At the r²SCAN+rVV10 level, HgRb2Te2 (space group No. 72) shows an energy given off on taking up O2 of 3.90 eV per molecule and a mass that the first step takes up as O2 of 5.1 %.
According to DFT-r2SCAN, cubic antiperovskite ClK3O has a magnetic moment of 0.00 μB per atom.
At the r²SCANh level, LiO4RbW (space group No. 216) shows a formation energy of -2.35 eV per atom.
At the DFT-r2SCAN level, HfO6Sn2 (space group No. 58) shows a formation energy of -2.50 eV per atom.
At the DFT-r2SCAN level, LaNi2Sn2 (space group P21/m) shows a formation energy of -0.58 eV per atom.
At the DFT-PBE level, Cu4Na2S3 (space group No. 12) shows a magnetic moment of 0.00 μB per atom.
According to DFT-PBE, sodium ferrite (space group No. 92) has a largest atomic moment of 3.24 μB, a magnetisation of 0.00 T and a lead of parallel spins over the best other order of -610 meV per magnetic atom. Experiment gives NaFeO2 (R-3m) a saturation moment per atom of 1.25 μB (in a saturating field, pulsed-field magnetization to 25 T). Experiment gives NaFeO2 (β, Pna21) an ordered moment of 4.2 μB (for Fe, 290 K).
According to rev-vdW-DF2, thallium(I) hydroxide (space group No. 166) has a density of 6.94 g/cm³. Experimentally, TlOH (phase not stated) has a density of 7.44 g/cm³ (298 K).
According to r²SCAN+rVV10, cryolite (sodium hexafluoroaluminate) has a volume of 11.2 Å³ per atom. When it is measured, the volume is 11.74 Å³/atom (diffraction).
According to DFT-r2SCAN, Eu2IrPd (space group No. 225) has a formation energy of -0.48 eV per atom.
According to r²SCAN+U, ClFV (space group No. 51) has a formation energy of -2.10 eV per atom.
At the DFT-r2SCAN level, LiGdCuI5 (space group Cc) shows a density of 4.83 g/cm³, an energy above competing phases of 35 meV/atom and a cohesive energy of 3.15 eV/atom.
According to DFT-r2SCAN, IrNa2O4 (space group No. 13) has a density of 4.92 g/cm³, an energy above competing phases of 37 meV/atom and a cohesive energy of 4.19 eV/atom.
At the DFT-HSE06 level, IK2LaO6 (space group No. 163) shows a calculated least direct gap of 3.97 eV.
According to r²SCAN+rVV10, Cd7Cs2Te8 (space group No. 21) has a density of 5.72 g/cm³, an energy above competing phases of 93 meV/atom and a cohesive energy of 2.43 eV/atom.
At the r²SCAN0 level, lithium aluminate (space group No. 186) shows a formation energy of -2.99 eV per atom. Measurements on LiAlO2 (γ, P41212) find a formation enthalpy of -1188.7 kJ/mol, or -3.0799 eV/atom (298.15 K, solution calorimetry).
At the DFT-r2SCAN level, copper hydroxyfluoride (space group No. 7) shows a volume of 9.0 Å³ per atom. In the lab, Cu(OH)F (P21/c) shows a volume of 9.87 Å³/atom (diffraction).
At the DFT-PBEsol level, In2O12TeTi3 (space group No. 5) shows a rise of pressure for each kelvin at fixed volume and 300 K by PBEsol of 3.03 MPa/K.
At the r²SCAN+rVV10 level, BiIrS3 (space group No. 148) shows a magnetic moment of 0.00 μB per atom.
At the r²SCAN+U level, CrSi2O6 (space group C2) shows a calculated band gap of 1.25 eV.
According to DFT-PBE, beta-manganese sulfide has a density of 3.52 g/cm³, an energy above competing phases of 23 meV/atom and a cohesive energy of 4.11 eV/atom. In the lab, MnS (F-43m) shows a density of 3.3 g/cm³ (β). In the lab, MnS (Fm-3m) shows a cohesive energy of 4.03 eV per atom.
At the r²SCAN+rVV10 level, TbTe5Tl4 (space group No. 12) (remark: 4f levels left out) shows a calculated band gap of 0.00 eV.
At the DFT-HSE06 level, O4S2Zr3 (space group No. 44) shows a calculated least direct gap of 3.52 eV.
According to DFT-r2SCAN, Mg3N3Sm (space group No. 160) has a density of 4.49 g/cm³ and an energy above competing phases of 183 meV/atom.